{"compound": "Tc2Os7C", "space_group": "P-6m2", "method": "DFT-r2SCAN", "volume [Å³ per atom]": 13.2}
{"compound": "K2Pt(CN)4", "space_group": "P21/c", "method": "DFT-HSE06", "volume [Å³ per atom]": 21.3, "experimental value": "K2Pt(CN)4 (Pccn): volume = 19.88 Å³/atom (diffraction)"}
{"compound": "Tl2CdSe2", "space_group": "I-42d", "method": "r2SCAN+rVV10", "volume [Å³ per atom]": 29.7}
{"compound": "Heusler Ni2MnIn", "method": "DFT-r2SCAN", "volume [Å³ per atom]": 13.7, "experimental value": "volume = 13.96 Å³/atom (diffraction)"}
{"compound": "CaMgOs2Si2", "space_group": "P4mm", "method": "DFT-r2SCAN", "volume [Å³ per atom]": 18.4}
{"compound": "HfIrSn4", "space_group": "P4/nbm", "method": "DFT-r2SCAN", "volume [Å³ per atom]": 22.0}
{"compound": "damaraite (Pb3O2(OH)Cl)", "method": "r2SCAN+rVV10", "volume [Å³ per atom]": 18.8, "experimental value": "volume = 19.10 Å³/atom (diffraction)"}
{"compound": "Ca3SnGe2Te6", "space_group": "Pm", "method": "rev-vdW-DF2", "volume [Å³ per atom]": 30.7}
{"compound": "Mg(CN)2", "space_group": "P-43m", "method": "DFT-r2SCAN", "volume [Å³ per atom]": 23.8}
{"compound": "K3Sc2V3O12", "space_group": "P213", "method": "DFT-r2SCAN", "volume [Å³ per atom]": 15.8}
{"compound": "LiMnBr4", "space_group": "I-4", "method": "r2SCAN+U", "volume [Å³ per atom]": 31.4}
{"compound": "Sc6FeTe2", "space_group": "P-62m", "method": "DFT-r2SCAN", "volume [Å³ per atom]": 22.0}
{"compound": "Y2Al", "space_group": "Pnma", "method": "DFT-PBEsol", "volume [Å³ per atom]": 25.7}
{"compound": "CuBe", "space_group": "Cmcm", "method": "DFT-r2SCAN", "volume [Å³ per atom]": 9.7, "experimental value": "CuBe (Pm-3m): volume = 9.82 Å³/atom (diffraction)"}
{"compound": "MgBeS4", "space_group": "P21", "method": "DFT-r2SCAN", "volume [Å³ per atom]": 17.1}
{"compound": "CaRh6SiP3", "space_group": "P-6m2", "method": "DFT-r2SCAN", "volume [Å³ per atom]": 14.1}